Computed values

compound  space group  case  theory  result  experiment
K2InBiI6  R3  -  revM06  calculated smallest direct gap 3.314 eV  -
scandium copper carbide (Sc2CuC2)  C2/m  -  PBEsol  density of states within about 0.2 eV of the Fermi level 0.478 states/eV per atom  -
PdHgCu3 intermetallic  C2/c  -  r2SCAN  density 11.86 g/cm³; mean distance to the nearest neighbour 2.622 Å; lattice constant a 4.524 Å; lattice constant b 14.07 Å; lattice constant c 4.530 Å; β of the conventional cell 104.8 °  -
Sn2PbCdTe4  Cmmm  -  PBEsol  volume 30.3 Å³ per atom  -
MgY2HfO6  R-3  -  r2SCAN  volume 12.4 Å³ per atom  -
magnesium cadmium zinc oxide (Mg2Cd2ZnO5)  Cm  -  r2SCAN  calculated band gap 1.34 eV  -
scheelite zirconium germanate  -  +4.5% shear strain between [100] and [001]  r2SCAN  energy relative to the unstrained cell 5.316 meV/atom; shear stress 3.573 GPa  -
Mg2TiGeO6  C2/m  -  HSE06  calculated band gap 3.91 eV  -
beryllium selenide  P63/mmc  -  WC  volume 14.5 Å³ per atom  -
niobium gallium carbide MAX phase  P63/mmc  +0.5% uniaxial strain along [0001]  HSE06  calculated band gap 0.00 eV  -
Rh2RuAl4 intermetallic  R3m  +2% biaxial strain in the (0001) plane  r2SCAN+rVV10  calculated band gap 0.00 eV  -
LaPtAu2  C2/c  -  AM05  volume 21.0 Å³ per atom  -
potassium cadmium titanium oxide (K2CdTiO4)  I-4  -  PBEsol  static permittivity 10.4  -
Ba2La2Cu2Se3S3  Pm  +4.5% biaxial strain in the (001) plane, other dimensions held  PBEsol  mean electron mass 0.63 electron masses  -
TiAlCo2 intermetallic  P4/mmm  -  mBEEF  energy of formation -0.65 eV per atom  TiAlCo2 (Fm-3m): formation enthalpy -220 kJ/mol (powder, 298 K, high-temperature direct synthesis calorimetry)
Sn5S2SeTe2  R-3m  +1.6% biaxial strain in the (0001) plane  optPBE-vdW  volume 29.6 Å³ per atom  -